Simulation summary

Task: estimate the DD-r2SCANH result for Hg$_3$BeTeS$_3$ (R3m, rhombohedral) (-0.8% uniaxial strain along [1-100]).
Answer: calculated lowest direct band-gap energy E$_{dir}$ 1.339 eV

Q: What does r2SCAN+D3(BJ)+SOC give for Al$_7$InN$_5$AsP$_2$ (Pm, monoclinic) (+2% uniaxial strain along [010])?
A: The average volume per atom is 14 A^3/atom.

Task: estimate the PET-OMAD-S (machine-learned potential) result for IrTiSc (P$\bar{6}$2m, hexagonal).
Answer: lowest optical phonon frequency at Γ (imaginary shown as negative) 71.67 cm^-1

Q: What does DFT-HSE06 give for Al$_3$Co (P6$_3$/mmc, hexagonal)?
A: The D(E) averaged from about 0.2 eV below to about 0.2 eV above E$_F$ is 0.139 states/eV per atom, the Hill shear modulus is 76.14 GPa, the Young's modulus (Voigt–Reuss–Hill average) is 193.9 GPa, the elastic stiffness coefficient c$_{11}$ is 257.4 GPa, the elastic stiffness coefficient c$_{12}$ is 141.4 GPa and the elastic stiffness coefficient c$_{13}$ is 43.53 GPa.

Q: What does HSEsol+SOC give for Ga$_4$In$_2$AuAgLa$_2$ (C2, monoclinic) (+0.8% biaxial strain in the (001) plane)?
A: The D(E) averaged from about 0.2 eV below to about 0.2 eV above E$_F$ is 0.239 states/eV per atom.

Task: estimate the DFT (LDA) result for δ-SnAu (P6$_3$/mmc, hexagonal).
Answer: lowest optical phonon frequency at Γ (imaginary shown as negative) 54.30 cm^-1

Task: estimate the DFT (LDA) result for TiNb3 (P4/mmm).
Answer: average volume per atom 17 A^3/atom

Q: What does DFT-r2SCAN give for Zn$_2$ScSbSO$_5$ (P1, triclinic)?
A: The average volume per atom is 12 A^3/atom.

Q: What does r2SCAN+D3(BJ) give for mercury(II) selenide (Pnma, orthorhombic) (-2.25% biaxial strain in the (100) plane)?
A: The length of lattice vector a is 8.630 Å, the lattice parameter b is 4.069 Å, the unit-cell edge length c is 6.178 Å, the calculated density is 8.560 g/cm3, the average nearest-neighbor distance is 2.552 Å and the minimum first-shell distance around Se is 2.552 Å.
Experiment gives unstrained HgSe (F-43m) a density of 8.25 g/cm³ (300 K).

Q: What does DFT-r2SCAN give for alpha-rubidium azide (I4/mcm, tetragonal)?
A: The total (electronic + ionic) dielectric constant is 5.

Task: estimate the DFT-r2SCAN result for Zr$_3$HfCN$_2$ (Imm2, orthorhombic).
Answer: D(E) averaged from about 0.2 eV below to about 0.2 eV above E$_F$ 0.584 states/eV per atom

Q: What does MACE-MPA-0 (machine-learned potential) give for NiTe (R3m) (on the lattice of PdTe) (remark: without LO-TO splitting)?
A: The highest-frequency Γ mode without LO–TO splitting is 157 cm^-1.

Task: estimate the DFT-PBEsol result for SnAuSr (P4/nmm, tetragonal) (remark: without LO-TO splitting).
Answer: highest-frequency Γ mode without LO–TO splitting 138 cm^-1

Q: What does DFT-PBEsol give for Zn$_5$Hg$_3$S$_8$ (P3m1, trigonal)?
A: The bulk modulus B$_0$ is 69 GPa.

Task: estimate the rev-vdW-DF2 result for SnThK$_2$Se$_4$ (P2/m, monoclinic).
Answer: formation energy -1.3 eV atom⁻¹

Q: What does HSE06+D3(BJ) give for Ti$_2$S$_3$Te (P3m1, trigonal) (remark: without LO-TO splitting)?
A: The highest-frequency Γ mode without LO–TO splitting is 419 cm^-1.

Q: What does DFT-HSE06 give for HgCdS$_2$ (C2, monoclinic) (+1.2% biaxial strain in the (010) plane)?
A: The calculated energy gap is 1.6 eV.

Q: What does optB88-vdW give for Ir$_3$V (Pm$\bar{3}$m, cubic) (+3% uniaxial strain along [001])?
A: The average volume per atom is 14 A^3/atom.
Measurements on unstrained Ir3V (Pm-3m) find a volume of 13.83 Å³/atom (diffraction).

Q: What does r2SCAN-L give for GaRhHfMg (F$\bar{4}$3m, cubic)?
A: The average volume per atom is 17 A^3/atom.

Q: What does DFT (LDA) give for Ga$_3$AlO$_4$F$_4$ (P3m1, trigonal)?
A: The average volume per atom is 11 A^3/atom.

Task: estimate the DFT-HSE06 result for ZnCdMg$_2$S$_4$ (Cm, monoclinic).
Answer: calculated energy gap 3.4 eV

Q: What does DFT-r2SCAN give for NiPtHf$_2$Ge$_2$ (R3m, rhombohedral) (remark: without LO-TO splitting)?
A: The highest-frequency Γ mode without LO–TO splitting is 245 cm^-1.

Q: What does DFT (LDA) give for Al$_2$InP$_2$Sb (I$\bar{4}$m2, tetragonal) (at 8 GPa)?
A: The average volume per atom is 22 A^3/atom.

Q: What does DFT-HSE06 give for zirconium(IV) carbide (P6/mmm, hexagonal) (on the lattice of ZrO)?
A: The calculated energy gap is 0.0 eV.